Task: estimate the PET-OMat-S (machine-learned potential) result for Mg5Cd2Se7 (No. 71).
Answer: atomic volume 21.8 Å^3/atom

Task: estimate the r2SCAN result for InAlGaSbAs2 (No. 5).
Answer: atomic volume 26.6 Å^3/atom

Task: estimate the PBE result for gallium(III) nitride.
Answer: atomic volume 11.7 Å^3/atom
As measured, it has a volume of 11.52 Å³/atom (diffraction).

Task: estimate the PBEsol result for Pt2GaSb (No. 31).
Answer: atomic volume 17.7 Å^3/atom

Task: estimate the SevenNet-l3i5 (machine-learned potential) result for HfSnSi2O8 (No. 119).
Answer: atomic volume 11.0 Å^3/atom

Task: estimate the r2SCAN+D3(BJ) result for Li9Bi2Sb (No. 71).
Answer: atomic volume 17.6 Å^3/atom

Q: What does SevenNet-l3i5 (machine-learned potential) give for NbSiC2 (No. 160)?
A: The atomic volume is 12.4 Å^3/atom.

Task: estimate the PET-OMat-S (machine-learned potential) result for Cu3SbSe4 (I-42m).
Answer: atomic volume 23.3 Å^3/atom
When Cu3SbSe4 (I-42m) is measured, the volume is 22.59 Å³/atom (diffraction).

Q: What does PBE give for La4BiSb (No. 107)?
A: The atomic volume is 33.7 Å^3/atom.

Task: estimate the PBE result for NiCuAl2 (No. 123).
Answer: atomic volume 12.7 Å^3/atom

Q: What does PBEsol give for ordered Zr0.5Ti0.5O2 (No. 88)?
A: The atomic volume is 10.6 Å^3/atom.

Q: What does PET-OMAD-S (machine-learned potential) give for Ge3C2 (Cm)?
A: The atomic volume is 13.7 Å^3/atom.

Q: What does rev-vdW-DF2 give for 1T-vanadium disulfide?
A: The atomic volume is 16.7 Å^3/atom.

Q: What does MACE-MPA-0 (machine-learned potential) give for InGaAlAs3 (No. 186)?
A: The atomic volume is 25.5 Å^3/atom.

Task: estimate the MACE-MPA-0 (machine-learned potential) result for NbFeZn2 (No. 123).
Answer: atomic volume 14.7 Å^3/atom

Q: What does MACE-MPA-0 (machine-learned potential) give for HfZrTi2O8 (P1)?
A: The atomic volume is 11.2 Å^3/atom.

Task: estimate the LDA result for PtPdSi2 (No. 11).
Answer: atomic volume 14.6 Å^3/atom

Q: What does r2SCAN give for ZnCd2Se2Te (No. 156)?
A: The atomic volume is 28.8 Å^3/atom.

Q: What does MACE-MPA-0 (machine-learned potential) give for B2 PdCu (No. 221)?
A: The atomic volume is 13.8 Å^3/atom.
Experimentally, PdCu (Pm-3m) has a volume of 13.34 Å³/atom (diffraction).

Task: estimate the rev-vdW-DF2 result for aluminum monoselenide (No. 12).
Answer: atomic volume 25.7 Å^3/atom

Task: estimate the PBEsol result for CuAgCr2Ti2S8 (No. 44).
Answer: atomic volume 17.6 Å^3/atom

Task: estimate the PET-OMat-S (machine-learned potential) result for Be3Ni (No. 139).
Answer: atomic volume 8.4 Å^3/atom

Q: What does vdW-DF2 give for Ni3Cl5Br (No. 8)?
A: The atomic volume is 22.9 Å^3/atom.

Q: What does PBE give for Pd5Cu2 (No. 12)?
A: The atomic volume is 14.5 Å^3/atom.